With PBE, we obtain for Li6CuCl8 (Fm-3m) a magnetic moment of 0.1 μ_B/atom.
With LDA, we obtain for Cu2TlSe2O10 (C2/m) a magnetic moment of 0.0 μ_B/atom.
Calculations on BaMn2As2 (I4/mmm) with SCAN (remark: not the ground state) yield a magnetic moment of 0.9 μ_B/atom.
As measured, Fe0.5Pd0.5 (alloy, Fm-3m) has a saturation moment per atom of 1.604 μB. With r2SCAN, we obtain for FePd (Pm-3m) (remark: not the ground state) a magnetic moment of 1.8 μ_B/atom.
Calculations on Co4B3 (C2/c) (under 7.5 GPa) with PBEsol yield a magnetic moment of 0.1 μ_B/atom.
Calculations on ErAuAl (F-43m) with PBE yield a magnetic moment of 0.9 μ_B/atom.
Calculations on Mn2PtNi9 (P4/mmm) with PBE yield a magnetic moment of 1.1 μ_B/atom.
Calculations on ZrVN2 (P4/mmm) with PBEsol yield a magnetic moment of 0.2 μ_B/atom.